Simulation summary

hexagonal diamond Si (P63/mmc), -0.5% uniaxial strain along [1-100] by GW (G0W0 from PBE) => calculated smallest direct gap 1.644 eV [experiment: unstrained Si (phase not stated): smallest direct gap = 3.4 eV (4.2 K, at Γ point)]
ZrGeSi$_{2}$O$_{8}$ (P2/m, No. 10), +1% biaxial strain in the (100) plane by GGA-PBE => mean electron effective mass 0.64 electron masses
NbVNi6 (C2/m), +2% uniaxial strain along [001] by MACE-MPA-0 (machine-learned potential) => energy relative to the unstrained cell 2.767 meV/atom, uniaxial stress, positive in tension 3.853 GPa
B1 niobium monocarbide, at 1.5 GPa by RPBE => calculated band gap 0.0 eV [experiment: NbC (Fm-3m) at ambient pressure: band gap = 0 eV (a metal, no gap)]
Hg$_{4}$PbSiP$_{4}$ (Amm2, No. 38) by GGA-PBEsol (remark: doubtful) => density of states within about 0.2 eV of the Fermi level 0.305 states/eV per atom
rutile-type vanadium(II) fluoride by GGA-PBEsol (remark: doubtful) => lowest optical phonon at the zone centre (negative if imaginary) 38.57 cm⁻¹
ZrSnS$_{4}$ (P2/m, No. 10), -1% uniaxial strain along [001] by DFT-LDA => energy relative to the unstrained cell 0.715 meV/atom, uniaxial stress, positive in tension -1.071 GPa
orthorhombic FeSe (Cmme), -0.75% biaxial strain in the (001) plane by rVV10 => calculated band gap 0.0 eV
WIrO$_{4}$ (Cmmm, No. 65) by revTPSS => calculated band gap 0.0 eV
Ge2Ga2Te5 (P-3m1) by rev-vdW-DF2 => density 6.267 g/cm³, mean distance to the nearest neighbour 2.841 Å, lattice constant a 4.122 Å, lattice constant c 16.62 Å, mean distance from the Ga site to its 6 nearest neighbours 2.920 Å
SnSiGe$_{2}$ (R3m, No. 160) by SevenNet-0 (machine-learned potential) => volume 26 Å³ per atom
SiO2 (P6422), +1.5% uniaxial strain along [1-100] by Tersoff (force field) => volume 14 Å³ per atom [experiment: unstrained SiO2 (P6222): volume = 13.23 Å³/atom (diffraction)]
WMo$_{2}$SnSe$_{8}$ (P$\bar{6}$m2, No. 187) by vdW-DF-cx (remark: doubtful: it includes the strain energy of another functional's geometry) => formation energy -0.4 eV per atom
Na$_{2}$Pt (P6$_{3}$/mmc, No. 194) by DFT-LDA => volume 19 Å³ per atom
NaLiCo$_{2}$O$_{4}$ (P2/m, No. 10) by MACE-MPA-0 (machine-learned potential) => shear modulus (Hill average) 63.17 GPa, Young's modulus (Hill average) 157.9 GPa, Poisson's ratio (Hill average) 0.250, longitudinal speed of sound in a polycrystal 6.307 km/s, transverse speed of sound in a polycrystal 3.640 km/s, elastic Debye temperature 573.8 K
Sr2PdMgO4 (P4/mmm) by GGA-PBEsol => formation energy -1.8 eV per atom
W$_{2}$MoSi$_{6}$ (C2/m, No. 12), +0.75% biaxial strain in the (001) plane by GGA-PBEsol => lattice constant a 8.518 Å, lattice constant b 3.229 Å, lattice constant c 9.587 Å, density 8.615 g/cm³, mean distance to the nearest neighbour 2.602 Å, shortest distance from Mo to its first shell of neighbours 2.607 Å
PtCoIr2O6 (P2/m) by PBE+U => formation energy -1.1 eV per atom
Sr$_{2}$ZrTiO$_{6}$ (P4/mcc, No. 124) by RPBE+U => mean electron effective mass 0.81 electron masses
Ga$_{4}$Se$_{3}$S (P3m1, No. 156), -3.6% biaxial strain in the (0001) plane by PBE+D3(BJ) => volume 22 Å³ per atom
Co2NiCu2 (Imm2), +1% biaxial strain in the (010) plane, other dimensions held by EAM (force field) => energy relative to the unstrained cell 2.338 meV/atom, mean in-plane stress, positive in tension 3.188 GPa
MgCuO2 (Pmn2_1) by GGA-PBE => density of states within about 0.2 eV of the Fermi level 0.667 states/eV per atom, spin polarisation near the Fermi level -62.27 %, largest spin moment on one atom 0.528 μB
niobium phosphide (I4$_{1}$md, No. 109), -0.5% biaxial strain in the (001) plane by GGA-PBEsol => volume 15 Å³ per atom
Ba$_{2}$ZrTiO$_{6}$ (Fm$\bar{3}$m, No. 225) by SCAN (remark: doubtful: it includes the strain energy of another functional's geometry) => formation energy -3.6 eV per atom
CsGeI$_{2}$Br (Pmmm, No. 47) by GGA-PBE (remark: doubtful) => mean electron effective mass 0.21 electron masses
GdLaB12 (P4/mmm) by PBE+U => formation energy -0.5 eV per atom
HfSi$_{2}$C$_{3}$ (P3m1, No. 156) by optB88-vdW (remark: doubtful: it includes the strain energy of another functional's geometry) => formation energy 0.5 eV per atom
sulvanite (Cu$_{3}$VS$_{4}$) by GGA-PBEsol => lowest optical phonon at the zone centre (negative if imaginary) 93.53 cm⁻¹
AgInAsI (R3m, No. 160), -3% biaxial strain in the (11-20) plane by DFT-LDA => lattice constant a 4.249 Å, lattice constant c 21.52 Å, density 6.107 g/cm³, mean distance to the nearest neighbour 2.556 Å, shortest distance from As to its first shell of neighbours 2.458 Å, longest distance from As to its first shell of neighbours 2.587 Å
VSi (Fm$\bar{3}$m, No. 225) by GGA-PBE => density 4.500 g/cm³, mean distance to the nearest neighbour 2.443 Å, lattice constant a 4.886 Å, mean distance from the Si site to its 6 nearest neighbours 2.443 Å
InAl$_{3}$As$_{3}$Sb (Ima2, No. 46) by LAK => hole mass (harmonic mean over directions) 0.248 m_e
SbInSe$_{2}$Te (R3m, No. 160) by PBE+D3(BJ) => density 6.309 g/cm³, mean distance to the nearest neighbour 2.854 Å, lattice constant a 4.121 Å, lattice constant c 28.02 Å, mean distance from the In site to its 6 nearest neighbours 2.898 Å